DFT results

LDA gives Hf2RuNiSi2 (R-3m) (at 1.5 GPa) a calculated E_gap of 0.00 eV.
LDA gives ordered Al0.75In0.25N (Cmmm) a calculated E_gap of 3.16 eV.
PBEsol gives ScGaGeSiO7 (P1) (-1% biaxial strain in the (001) plane) a calculated E_gap of 3.93 eV.
PBEsol predicts that LaNaOS (P4/nmm) has a calculated E_gap of 3.14 eV.
vdW-DF-cx predicts that HfTaC2 (Pm) (+4.5% shear strain between [001] and [010]) has a calculated E_gap of 0.00 eV.
PBEsol gives TiO2 (P3121) (-0.8% uniaxial strain along [1-100]) a calculated E_gap of 3.40 eV. Measurements on unstrained TiO2 (phase not stated) find a band gap of 3.03 eV (0 K, direct).
LDA gives Hf2Nb2MoC5 (R-3m) (on the lattice of Ta2Nb2MoC5) a calculated E_gap of 0.00 eV.
rev-vdW-DF2 gives PbO (Pmn21) (+1.6% biaxial strain in the (010) plane) a calculated E_gap of 1.74 eV. When unstrained PbO (tetragonal alpha-PbO (litharge), P4/nmm) is measured, the band gap is 1.8 eV (single crystal, reflectivity).
LDA (VWN) gives Ti2PtCu (P4/mmm) a calculated E_gap of 0.00 eV.
r2SCAN predicts that Ta2CSi (R-3m) has a calculated E_gap of 0.00 eV.
HSE06 gives In6AlBN2P6 (Imm2) (remark: doubtful: the step to a band edge, which was taken from another method's bands, may not hold here) a calculated E_gap of 0.00 eV.
PBEsol+D3 gives ordered CdS0.5Se0.5 (P-4m2) a calculated E_gap of 0.91 eV.